First-principles data

Formula & Symmetry & Case & measured & Functional & Remark & Result \\
\hline
B27 TiSi & - & Al$_\text{Si}$, 1-in-16 replacement & - & GGA-PBE & - & density of states within about 0.4 eV of the Fermi level 0.441 states/eV per atom \\
TiMo2SiC4 & P3m1 & neutral C vacancy (site 6 of 8), 48-atom cell, from the pure elements & - & r²SCAN & - & formation energy 0.65 eV \\
Mg$_2$Mo$_3$O$_8$ & P6$_3$mc & - & - & LDA & doubtful: the average over energy may be far from the value at the Fermi level itself, and can even change the other way & density of states within about 0.4 eV of the Fermi level 0.075 states/eV per atom \\
ordered Zr$_{0.5}$Ti$_{0.5}$Se$_2$ & P2/m & - & - & PBE+D3(BJ) & - & formation energy -1.22 eV per atom \\
ordered BiSbSe$_{0.5}$S$_{0.5}$Te$_2$ & - & two-dimensional (2D) nanosheet & - & GGA-PBE & - & mean distance to the nearest neighbour 2.932 Å; height between the outermost atoms 7.386 Å; lattice constant a 4.274 Å; lattice constant b 7.400 Å; mean distance from Se to its 3 nearest neighbours 2.879 Å; mean distance from S to its 3 nearest neighbours 2.753 Å \\
orthorhombic tridymite (SiO$_2$) & C222$_1$ & - & a = 5.034, b = 8.755, c = 8.212 Å (diffraction, on the paper's own axes), density 2.26 g/cm³ (α-tridymite) & GGA-PBEsol & - & lattice constant a 4.975 Å; lattice constant b 8.842 Å; lattice constant c 8.331 Å; density 2.178 g/cm³; mean distance to the nearest neighbour 1.624 Å; shortest distance between two atoms 1.619 Å \\
Ge3SnSi2N8 & Pm & - & - & GGA-PBE & - & electron effective mass 0.29 electron masses \\
GeSi$_2$N$_4$ & Cc & Ge$_\text{Si}^{×}$ (site 1 of 2), supercell size: 28 atoms, reference: pure elements & - & GGA-PBEsol & doubtful: it includes the strain energy of another functional's geometry & formation energy 2.44 eV \\
NiFe(10$\bar{1}$0) slab & R$\bar{3}$m & 5.0 Å thick layer & - & GGA-PBEsol & - & surface energy 2.66 J/m² \\
CdZn4Se3Te2 & R3m & - & - & Stillinger-Weber (force field) & - & volume 25.8 Å³ per atom \\
Ta$_2$VN$_3$ & P$\bar{6}$ & - & - & PET-MAD-S 1.6 (machine-learned potential) & - & shear modulus (Hill average) 154.8 GPa; Young's modulus (Hill average) 388.2 GPa; elastic constant C11 454.0 GPa; elastic constant C12 220.3 GPa; elastic constant C13 106.1 GPa; elastic constant C33 595.5 GPa \\
scheelite-type SrMoO4 & I41/a & (001) surface, 6.1 Å film & - & LDA & doubtful: it includes the strain energy of another functional's geometry & surface energy 0.67 J/m² \\
ordered Ga$_{0.75}$Al$_{0.25}$As & Amm2 & Si$_\text{As}$ (next to 1 Al and 3 Ga), with 6.25% silicon & - & GGA-PBE & - & lattice constant a 4.070 Å; lattice constant b 8.156 Å; lattice constant c 11.50 Å; mean distance from the doped site to its 4 nearest neighbours 2.430 Å; change in volume per atom -0.104 % \\
TaTe$_4$(100) slab & P4/mcc & 13.3 Å thick layer & - & r²SCAN & - & surface energy 0.12 J/m² \\
Al5InTeSe3S2 & - & sheet & - & GGA-PBEsol & doubtful & electron affinity 3.89 eV \\
Ga4PAs3 & R3m & neutral P vacancy, 32-atom cell, from the pure elements & - & GGA-PBE & doubtful & formation energy 2.87 eV \\
Ga4AlPAs4 & Cm & neutral P-on-As antisite (site 4 of 4), 30-atom cell, from the pure elements & - & r²SCAN & doubtful: it includes the strain energy of another functional's geometry & formation energy -0.11 eV \\
La6AlAs & P4/mmm & - & - & PET-OMat-S (machine-learned potential) & - & volume 29.6 Å³ per atom \\
Mo2Au & P-3m1 & - & - & EAM (force field) & - & elastic Debye temperature 322.2 K \\
ordered GeS$_{1.5}$Se$_{0.5}$ & - & Te$_\text{S}$ (site 2 of 3) in a sheet, 1-in-18 replacement & - & GGA-PBE & doubtful & electron affinity 5.81 eV \\
Ag$_4$GeCS$_6$ & Cm & - & - & LDA & doubtful: it includes the strain energy of another functional's geometry & formation energy 0.01 eV per atom \\
MnHfO$_3$ & R3c & V$_\text{Hf}^{×}$, supercell of 40 atoms & - & LDA & - & net spin moment of the cell 0.000 μB; largest spin moment on one atom 3.852 μB \\
SrSnO2 & P21/m & - & - & GGA-PBEsol & - & volume 20.3 Å³ per atom \\
BiSb3Te6 & Pm & sheet, 2 layers & - & LDA & - & ionization energy 4.99 eV \\